1. LiGaSi (P6$_{3}$/mmc): rSCAN volume 19 Å^3/atom [experiment: LiGaSi (F-43m): volume 18.83 Å³/atom (diffraction)]
2. TiPd$_{5}$ (Cmmm): DFT (LDA) volume 14 Å^3/atom
3. RbAu (Fm$\bar{3}$m): SevenNet-0 (machine-learned potential) volume 47 Å^3/atom [experiment: RbAu (Pm-3m): volume 34.64 Å³/atom (diffraction)]
4. AgMnSe$_{2}$ (I$\bar{4}$2d): HSEsol (remark: not the ground state; doubtful: it relaxed to a cell whose proportions differ from the given one's by over 8%) volume 24 Å^3/atom
5. CaZn$_{2}$P$_{2}$ (P$\bar{3}$m1): DFT (LDA) volume 18 Å^3/atom [experiment: volume 19.31 Å³/atom (diffraction)]
6. BaLaN (P4/nmm): r²SCAN+D3(BJ)-ATM volume 32 Å^3/atom
7. Ba$_{4}$Sr$_{2}$ZrO$_{8}$ (I4/mmm): DFT-PBEsol volume 19 Å^3/atom
8. AuMg$_{4}$ (I4/mmm): DFT-r2SCAN volume 20 Å^3/atom
9. InGa$_{5}$P$_{6}$ (P3m1): DFT-PBEsol volume 21 Å^3/atom
10. YSH (P$\bar{6}$m2), (11$\bar{2}$0)-plane biaxial strain: +0.8%: DFT-PBEsol volume 15 Å^3/atom
11. PtRh$_{2}$Zn (Cmmm): MACE-MPA-0 (machine-learned potential) volume 14 Å^3/atom
12. MgGeP$_{2}$O$_{8}$ (C2/m), -1% strain applied along the [001] axis: SevenNet-0+D3(BJ) (machine-learned potential) volume 10 Å^3/atom
13. HfAu4 (I4/m), +0.5% uniaxial strain along [001]: PET-OMat-S (machine-learned potential) volume 18 Å^3/atom
14. Ti$_{3}$W$_{3}$Al$_{2}$C$_{4}$ (P$\bar{3}$m1): DFT-HSE06 volume 12 Å^3/atom
15. WPd$_{3}$ (I4/mmm), at a pressure of 10 GPa: DFT-PBEsol volume 14 Å^3/atom
16. 1T-TiSe2 (P-3m1): r²SCAN+D3(BJ) volume 22 Å^3/atom [experiment: volume 21.60 Å³/atom (diffraction)]
17. Cu3Au-type TiIr$_{3}$: DFT-r2SCAN volume 14 Å^3/atom [experiment: volume 14.36 Å³/atom (diffraction)]
18. InGa$_{2}$Sb$_{3}$ (I$\bar{4}$m2): BLYP volume 35 Å^3/atom
19. Sr$_{4}$YSc$_{7}$O$_{16}$ (Pm): DFT-r2SCAN volume 13 Å^3/atom
20. VSeBr (P2$_{1}$/m), at a pressure of 2 GPa: r²SCAN+D3(BJ) volume 22 Å^3/atom
21. MgZnSe$_{2}$ (P3m1): DFT-PBEsol volume 24 Å^3/atom
22. CdBr3 (C2): DFT-r2SCAN (remark: doubtful: it relaxed to a cell whose proportions differ from the given one's by over 8%) volume 36 Å^3/atom
23. ZnTe, (001)-plane biaxial strain: -1.5%: mBEEF volume 29 Å^3/atom [experiment: unstrained ZnTe (F-43m): volume 28.08 Å³/atom (diffraction)]
24. ScAlN$_{2}$ (R$\bar{3}$m), at a pressure of 10 GPa: DFT-r2SCAN volume 9 Å^3/atom